Computed values

Compound; Space group; Case; experiment; Method; Result
Cu₂Co₂Si; Ccc2, no. 37; -; -; PBE; "lattice constant a 6.650 Å; lattice constant b 6.983 Å; lattice constant c 5.201 Å"
GeSi2; Imm2; -; -; PBEsol; "lattice constant a 3.892 Å; lattice constant b 11.67 Å; lattice constant c 5.503 Å; density 3.421 g/cm³; mean distance to the nearest neighbour 2.367 Å"
FeNiP2Br2; Pm; at 6 GPa; -; PBEsol; "lattice constant a 5.085 Å; lattice constant b 3.328 Å; lattice constant c 5.550 Å; density 5.949 g/cm³; mean distance to the nearest neighbour 2.231 Å; shortest distance from Ni to its first shell of neighbours 2.169 Å"
TiZrBa₂S₆; P3̄m1, no. 164; -2.4% equibiaxial strain in (112̄0); -; PBEsol; "lattice constant a 6.625 Å; lattice constant c 5.830 Å; density 4.457 g/cm³; mean distance to the nearest neighbour 2.608 Å; shortest distance from S to its first shell of neighbours 2.416 Å; longest distance from S to its first shell of neighbours 2.515 Å"
Fe₂₁Re₂C₆; Fm3̄m, no. 225; -; -; PBE; lattice constant a 10.45 Å
Zn2GeHfO6; R3; +1.6% biaxial strain in the (0001) plane; -; PBEsol; "lattice constant a 5.256 Å; lattice constant c 13.59 Å; density 7.321 g/cm³; mean distance to the nearest neighbour 1.963 Å; shortest distance from Zn to its first shell of neighbours 2.009 Å; longest distance from Zn to its first shell of neighbours 2.252 Å"
Al₄CuRu; P4/mmm, no. 123; +1% equibiaxial strain in (001); -; r²SCAN; "lattice constant a 4.316 Å; lattice constant c 5.379 Å; density 4.516 g/cm³; mean distance to the nearest neighbour 2.534 Å; shortest distance from Al to its first shell of neighbours 2.530 Å; longest distance from Al to its first shell of neighbours 3.052 Å"
Mo₅TaN₆; C2/m, no. 12; uniaxial strain ε = +1.2% along [010]; -; PBEsol; "lattice constant a 12.34 Å; lattice constant b 2.879 Å; lattice constant c 7.498 Å; density 10.31 g/cm³; mean distance to the nearest neighbour 2.159 Å; shortest distance from N to its first shell of neighbours 2.145 Å"
copper iron diselenide; P4̄2m, no. 111; -3% equibiaxial strain in (001); unstrained CuFeSe2 (eskebornite, Pm-3m): density = 5.35 g/cm³ (directly measured); PBEsol; "lattice constant a 5.186 Å; lattice constant c 5.482 Å; density 6.247 g/cm³; mean distance to the nearest neighbour 2.354 Å; shortest distance from Cu to its first shell of neighbours 2.388 Å; longest distance from Cu to its first shell of neighbours 2.741 Å"
Y₅Sb₃; P6₃/mcm, no. 193; -; a = 8.889, c = 6.326 Å (powder X-ray diffraction); PBEsol; "lattice constant a 8.863 Å; lattice constant c 6.223 Å; density 6.352 g/cm³; mean distance to the nearest neighbour 3.045 Å"
W2Ti2Si3Ge; Pmm2; -; -; PBEsol; "lattice constant a 3.042 Å; lattice constant b 8.048 Å; lattice constant c 4.784 Å; density 8.796 g/cm³; mean distance to the nearest neighbour 2.605 Å"
ZrTaN₂; P3m1, no. 156; P = 6 GPa; -; PBE; "lattice constant a 3.272 Å; lattice constant c 5.957 Å; density 9.027 g/cm³; mean distance to the nearest neighbour 2.021 Å"
rutile vanadium(IV) oxide; P4₂/mnm, no. 136; uniaxial strain ε = -1.2% along [001]; "unstrained VO2 (rutile, P42/mnm): a = 4.53, c = 2.869 Å (high-temperature tetragonal phase); unstrained VO2 (tetragonal, P42/mnm): density = 4.65 g/cm³ (theoretical density)"; PBE; "lattice constant a 4.604 Å; lattice constant c 2.808 Å; density 4.626 g/cm³; mean distance to the nearest neighbour 1.918 Å; shortest distance from O to its first shell of neighbours 1.918 Å; longest distance from O to its first shell of neighbours 1.949 Å"
silver tantalate; R3̄c, no. 167; uniaxial strain ε = -0.75% along [0001]; unstrained AgTaO3 (perovskite type): density = 9.244 g/cm³ (X-ray cell volume); PBEsol; "lattice constant a 5.493 Å; lattice constant c 13.72 Å; density 9.362 g/cm³; mean distance to the nearest neighbour 2.066 Å; shortest distance from Ta to its first shell of neighbours 1.991 Å; longest distance from Ta to its first shell of neighbours 1.991 Å"
GaInSe₂Te; R3m, no. 160; -; -; PBE+D3(BJ); "lattice constant a 3.966 Å; lattice constant c 26.93 Å; density 6.381 g/cm³; mean distance to the nearest neighbour 2.721 Å; shortest distance from In to its first shell of neighbours 2.683 Å; longest distance from In to its first shell of neighbours 2.905 Å"
Cs4MnAs2Cl12; R-3m; -; -; PBEsol; "lattice constant a 7.278 Å; lattice constant c 35.47 Å; density 3.556 g/cm³; mean distance to the nearest neighbour 2.646 Å; shortest distance from Cl to its first shell of neighbours 2.335 Å; longest distance from Cl to its first shell of neighbours 2.725 Å"
SnIn₂Bi₃Au₃; P3m1, no. 156; -; -; PBE; "lattice constant a 4.827 Å; lattice constant c 12.26 Å; density 10.51 g/cm³; mean distance to the nearest neighbour 2.934 Å; shortest distance from Au to its first shell of neighbours 2.833 Å; longest distance from Au to its first shell of neighbours 3.252 Å"
CsCo2F7; Cmmm; -; -; PBE+U; "lattice constant a 6.443 Å; lattice constant b 13.63 Å; lattice constant c 3.931 Å"
InGaAlN3; P3m1; -; -; PBE; "lattice constant a 3.299 Å; lattice constant c 16.24 Å; density 5.500 g/cm³; mean distance to the nearest neighbour 1.965 Å"
SnSi6Ge7; C2; +1% biaxial strain in the (100) plane; -; PBEsol; "lattice constant a 12.47 Å; lattice constant b 5.673 Å; lattice constant c 8.967 Å; density 4.211 g/cm³; mean distance to the nearest neighbour 2.422 Å; shortest distance from Si to its first shell of neighbours 2.402 Å"
Mg₃PbS₄; R3m, no. 160; -; -; PBE; "lattice constant a 4.087 Å; lattice constant c 42.76 Å; density 3.288 g/cm³; mean distance to the nearest neighbour 2.514 Å; shortest distance from Pb to its first shell of neighbours 2.772 Å; longest distance from Pb to its first shell of neighbours 3.073 Å"
Ni₂SrGe₂; I4/mmm, no. 139; P = 9 GPa; Ni2SrGe2 (I4/mmm) at ambient pressure: a = 4.17, c = 10.25 Å; PBE; "lattice constant a 4.079 Å; lattice constant c 9.932 Å; density 7.040 g/cm³; mean distance to the nearest neighbour 2.509 Å; shortest distance from Sr to its first shell of neighbours 3.177 Å; longest distance from Sr to its first shell of neighbours 4.079 Å"
AlGa₂InO₆; R3, no. 146; -; -; PBE; "lattice constant a 5.123 Å; lattice constant c 13.77 Å; density 6.004 g/cm³; mean distance to the nearest neighbour 1.951 Å; shortest distance from Al to its first shell of neighbours 1.889 Å; longest distance from Al to its first shell of neighbours 2.012 Å"
Sn₂Cu₃Ag₃; Pmm2, no. 25; -0.75% equibiaxial strain in (100); -; LDA; "lattice constant a 4.509 Å; lattice constant b 5.672 Å; lattice constant c 4.853 Å; density 10.06 g/cm³; mean distance to the nearest neighbour 2.694 Å; shortest distance from Cu to its first shell of neighbours 2.663 Å"
lead zirconate titanate 50/50; Pmm2, no. 25; uniaxial strain ε = -1% along [001]; -; PBE; "lattice constant a 4.045 Å; lattice constant b 8.005 Å; lattice constant c 4.407 Å; density 7.557 g/cm³; mean distance to the nearest neighbour 2.046 Å; shortest distance from Pb to its first shell of neighbours 2.489 Å"
WHfN₂; P6̄m2, no. 187; P = 2 GPa; -; r²SCAN; "lattice constant a 2.936 Å; lattice constant c 5.773 Å; density 15.04 g/cm³; mean distance to the nearest neighbour 2.180 Å; shortest distance from N to its first shell of neighbours 2.130 Å; change in volume -0.640 %"
Gd2CuGe2O8; Cm; -; -; PBE+U; "lattice constant a 9.726 Å; lattice constant b 15.25 Å; lattice constant c 5.203 Å; β of the conventional cell 120.2 °"
MgZn2S3; P3m1; +2% biaxial strain in the (0001) plane; -; LDA; "lattice constant a 3.876 Å; lattice constant c 9.242 Å; density 3.469 g/cm³; mean distance to the nearest neighbour 2.319 Å; shortest distance from Zn to its first shell of neighbours 2.294 Å; longest distance from Zn to its first shell of neighbours 2.343 Å"
Zr₅HfN₆; P6̄m2, no. 187; -1.2% equibiaxial strain in (112̄0); -; PBE; "lattice constant a 3.162 Å; lattice constant c 16.27 Å; density 8.391 g/cm³; mean distance to the nearest neighbour 2.262 Å; shortest distance from N to its first shell of neighbours 2.248 Å; longest distance from N to its first shell of neighbours 2.299 Å"
Bi2SbTe3; P3m1; -; -; PBE+D3(BJ); "lattice constant a 4.378 Å; lattice constant c 23.79 Å; density 7.758 g/cm³; mean distance to the nearest neighbour 3.071 Å"
VAgSrF₆; P3̄1c, no. 163; -; -; PBE+U; "lattice constant a 5.842 Å; lattice constant c 10.04 Å"
Sn₂SSe₃; P3̄m1, no. 164; +3% equibiaxial strain in (0001); -; PBE+D3(BJ); "lattice constant a 3.912 Å; lattice constant c 22.94 Å; density 5.531 g/cm³; mean distance to the nearest neighbour 2.719 Å; shortest distance from S to its first shell of neighbours 2.661 Å; longest distance from S to its first shell of neighbours 2.661 Å"